First-principles data

Compound  Symmetry  Case  Method  Remark  Result  experiment
monoclinic Ba4V2O8Te  C2/m, No. 12  element: O  r2SCAN, with a core hole  -  mean O 1s core-level binding energy from core-hole calculations 529.95 eV; ΔEB of O 1s (max − min over sites) 0.28 eV  -
tetragonal Ta5Se2  I4/mmm, No. 139  -  r2SCAN+rVV10  -  average volume per atom 18.8 Å^3/atom  -
trigonal KCaAu2As2  P-3m1, No. 164  -  r²SCAN  -  mass per unit volume 6.87 g cm⁻³; energy above the convex hull of competing phases 8 meV atom⁻¹; cohesive energy 3.33 eV atom⁻¹; density of states at the Fermi energy 0.25 per eV per atom  -
tetragonal Sc35GeN32  P4/mmm, No. 123  -  r²SCAN  -  average volume per atom 12.0 Å^3/atom  -
CsCl-type MgPd  Pm-3m, No. 221  (110) surface, slab: large  RPBE  -  energy of hydrogen adsorption with the revised Perdew–Burke–Ernzerhof (RPBE) functional -0.22 eV; RPBE-calculated adsorption energy E_ads for CO -0.76 eV; RPBE adsorption energy of H relative to that of CO 0.53 eV  -
PbCeGe2O8  I-4  -  r²SCAN  -  bulk modulus 161 GPa  -
KLi2VTe4  I-42m  -  r2SCAN+rVV10  -  theoretical band-gap energy 0.50 eV  -
hexagonal LaCuO2  P6_3/mmc, No. 194  -  GGA-PBEsol  -  bulk modulus 110 GPa  LaCuO2 (delafossite, R-3m): bulk modulus 154 GPa (powder, 298 K, 3rd-order Birch-Murnaghan fit, high-pressure XRD)
rhombohedral PbLu6Bi9Te24  R3m, No. 160  -  r2SCAN+rVV10  -  heat of formation -0.72 eV atom⁻¹  -
tetragonal Na2GaAlS4  I-42m, No. 121  -  HSE  -  theoretical band-gap energy 4.05 eV  -
cubic magnesium monosulfide (MgS)  F-43m, No. 216  -  HSE06 with spin-orbit coupling  -  difference between the direct and fundamental band gaps (HSE06+SOC) 0.00 eV; decrease in the HSE06 bandgap on including SOC 0.03 eV  -
trigonal Bi2Ni6O9  P-3, No. 147  -  r2SCAN+U  -  largest local moment 1.67 Bohr magnetons; μ_0M_s 0.00 T; energy of the lowest non-ferromagnetic order relative to the ferromagnetic state -51 meV per magnetic atom  -
monoclinic Al20AsN19  Pm, No. 6  -  r²SCAN  -  average volume per atom 10.9 Å^3/atom  -
triclinic Ba13Nb14O42  P-1, No. 2  -  r²SCAN  -  modulus of elasticity in shear 102 GPa; Young's modulus (Y) 260 GPa  -
tetragonal ordered Hf0.75Zr0.25O2  P-42m, No. 111  -  r²SCAN  -  mass per unit volume 9.42 g cm⁻³; energy above the convex hull of competing phases 44 meV atom⁻¹; cohesive energy 7.72 eV atom⁻¹  -
tetragonal BiZnCl4  P4/nnc, No. 126  -  r²SCAN  -  magnetization M 0.00 μB per atom  -
rhombohedral TlBa4InTa2O12  R-3, No. 148  -  r²SCAN  -  theoretical band-gap energy 3.57 eV  -
tetragonal NaCaSbO4  P4_122, No. 91  (001) surface, different surface termination  r²SCAN  may be polar  surface energy γ 1.02 J m-2  -
rhombohedral Ti2MnFe3Si2  R3m, No. 160  -  r²SCAN  -  magnetization M 0.12 μB per atom  -
tetragonal indium antimonate (InSbO4)  P4/m, No. 83  face: (1 3 1)  GGA-PBEsol  -  relative area of the {131} form in the equilibrium morphology 30 %  -
CdTe  Pbca  -  HSE  -  theoretical smallest direct gap 1.67 eV  CdTe (zinc blende, F-43m): band gap 1.5 eV
tetragonal Ta2OsAu  P4/nmm, No. 129  (001) surface  r²SCAN  -  surface energy γ 1.01 J m-2  -
monoclinic Li5Ag4CuSc6In4O20  C2/m, No. 12  (130) surface  r²SCAN  -  VBM depth below vacuum 4.97 eV  -
trigonal Ir2Cu3  P-3m1, No. 164  -  r²SCAN  -  magnetization M 0.00 μB per atom  -
trigonal MoIr2Pt6  P-31m, No. 162  -  r²SCAN  -  bulk modulus 294 GPa  -
rhombohedral Zn6Be21GeTe28  R3, No. 146  -  r²SCAN  -  modulus of elasticity in shear 28 GPa; Young's modulus (Y) 72 GPa  -
monoclinic PdAuBi3  P2_1/m, No. 11  -  r2SCAN+rVV10  -  theoretical band-gap energy 0.00 eV  -
Ho2MgRu2Si3  Cmcm  -  r²SCAN  -  average volume per atom 18.1 Å^3/atom  -
rhombohedral CsGaSe3  R-3, No. 148  -  HSE  -  theoretical smallest direct gap 2.68 eV  CsGaSe3 (monoclinic, one-dimensional chains with diselenide units, P21/c): band gap 2.17 eV (powder, UV/vis diffuse reflectance)
HfZrSe  P4/nmm  -  r²SCAN  -  mass per unit volume 9.05 g cm⁻³; energy above the convex hull of competing phases 72 meV atom⁻¹; cohesive energy 5.84 eV atom⁻¹; density of states at the Fermi energy 0.42 per eV per atom  -
tetragonal Rh2ZnTe  I4/mmm, No. 139  (110) surface  r²SCAN  -  work function φ 4.11 eV  -
MnAs  P63/mmc  -  r²SCAN  -  heat of formation -0.42 eV atom⁻¹  MnAs (hexagonal, P63/mmc): formation enthalpy -57 kJ/mol, or -0.295 eV/atom (298 K)